Computed values

According to PBE+D3, the strontium aluminum silicide SrAl2Si2 in P-3m1 (remark: doubtful: it includes the strain energy of another functional's geometry) has a formation enthalpy of -0.33 eV atom⁻¹.
According to hybrid DFT (HSE06), In at the Sn position (next to 2 S and 4 Se) in a sheet of Sn2GeSSe5 (16.7% In doping) (remark: doubtful) has a total magnetic moment per cell of 1 μ_B.
At the PBE+D3(BJ) level, a neutral Bi vacancy (5-fold site) in Bi2SO5 in Aem2 (supercell of 32 atoms) (remark: doubtful: the moment doesn't fit the electron count, so bands are partly filled on this k-mesh) shows a total magnetic moment per cell of 1.116 μ_B and a maximum local spin moment of 0.131 μ_B.
At the DFT (PBEsol) level, CaY2Te3Se in Pm shows a volume per atom of 31.4 A^3/atom.
At the DFT (PBEsol) level, the (100) surface of Ni2MnGa in I4/mmm (3.7 Å film) shows a vacuum work function of 4.39 eV.
In the lab, SbOF (Pnma) shows a = 8.873, b = 4.099, c = 5.483 Å (diffraction, on the paper's own axes). At the PBE+D3(BJ) level, L-SbOF shows a lattice parameter a of 8.725 Å, a unit-cell parameter b of 4.121 Å and a length of lattice vector c of 5.484 Å.
At the DFT (PBEsol) level, Sc at the In position in delafossite CuInO2 in R-3m (site fraction 1/7) shows a lattice parameter a of 3.298 Å, a length of lattice vector c of 17.27 Å, a ⟨dNN⟩ (dopant site, 6-fold coordination) of 2.128 Å and a volume change per atom of -0.958 %.
According to PET-OMAD-S (machine-learned potential), CdZn4S5 in I-4m2 has a formation enthalpy of -0.78 eV atom⁻¹.
According to DFT (PBE), TaSiC2 in P6_3mc has an average DOS within approximately ±0.4 eV of the Fermi level of 0.339 states/eV per atom.
According to WC, a neutral Al vacancy in YAl2 in Fd-3m (24-atom cell, Al-rich) (remark: doubtful: it includes the strain energy of another functional's geometry) has a defect formation energy of 2.21 eV.
At the DFT (PBEsol) level, SiGe4C in Cm shows an average DOS within approximately ±0.4 eV of the Fermi level of 0.260 states/eV per atom.
At the DFT (PBEsol) level, a neutral Zn vacancy (site 2 of 3) in ordered Mg0.4Zn0.6S in Cm (supercell of 30 atoms) (remark: doubtful: the moment doesn't fit the electron count, so bands are partly filled on this k-mesh) shows a total magnetic moment per cell of 1.462 μ_B and a maximum local spin moment of 0.198 μ_B.
At the DFT (LDA) level, a neutral interstitial H atom in zinc-blende SnC (supercell of 32 atoms) shows a largest displacement of a host atom of 0.650 Å.
According to PBE+D3(BJ), a sheet of MgCdCl4 in P2/c (1 layer) has a conduction band minimum below the vacuum level of 3.61 eV.
At the RPBE level, a 2D slab of niobium tungsten molybdenum sulfide NbWMo2S8 in Pm (1-layer) shows an average DOS within approximately ±0.2 eV of the Fermi level of 0.307 states/eV per atom.
According to DFT (r2SCAN), a (10-10) slab of ordered Hf0.5Ti0.5N in P-3m1 (5.3-Å-thick slab) has an average DOS within approximately ±0.2 eV of the Fermi level of 0.298 states/eV per atom.